First-principles data

| crystal | space group | case | method | volume [Å³/atom] | experiment |
|---|---|---|---|---|---|
| AuCu | Pm-3m, No. 221 | - | MACE-MPA-0 (machine-learned potential) | 15 | AuCu (P4/mmm): volume = 14.39 Å³/atom (diffraction) |
| Ni3In2Se2 shandite | - | -2.25% biaxial strain in the (11-20) plane | PET-OMAD-S (machine-learned potential) | 16 | - |
| AuAgCl6 | R-3, No. 148 | -1.5% biaxial strain in the (0001) plane | PBEsol+D3(BJ)-ATM | 22 | - |
| LiHfPtGa | F-43m, No. 216 | - | LAK | 16 | - |
| mercury telluride | F-43m, No. 216 | at 1 GPa | r²SCAN-L | 36 | HgTe (F-43m) at ambient pressure: volume = 34.01 Å³/atom (diffraction) |
| Na2CdSnSe3S | P1, No. 1 | - | PBEsol | 29 | - |
| K3ZnF6 | P-1, No. 2 | +1.5% biaxial strain in the (001) plane | PET-MAD-S 1.6 (machine-learned potential) | 16 | - |
| B5N2SbPAs | Cm | - | BEEF-vdW | 11 | - |
| BaCa3Se4 | Cmmm, No. 65 | - | r2SCAN | 29 | - |
| L12 Fe3Ga | - | -2% biaxial strain in the (001) plane | r2SCAN | 12 | unstrained Fe3Ga (Pm-3m): volume = 12.67 Å³/atom (diffraction) |
| CaSnS2 | P4/mmm, No. 123 | +3% biaxial strain in the (001) plane | HSE06 | 25 | - |
| rock-salt calcium oxide | Fm-3m, No. 225 | - | WC | 14 | volume = 13.94 Å³/atom (298 K, diffraction) |